First-principles data

formula & symmetry & method & E$_{form}$ [eV atom⁻¹] & experiment \\
\hline
SiSe$_{2}$ & #88 & r²SCAN+rVV10 & -0.49 & SiSe2 (Ibam): formation enthalpy -180 kJ/mol (298 K, thermochemical tables) \\
Ag$_{2}$Te$_{3}$O$_{8}$ & #14 & DFT-r2SCAN & -0.82 & - \\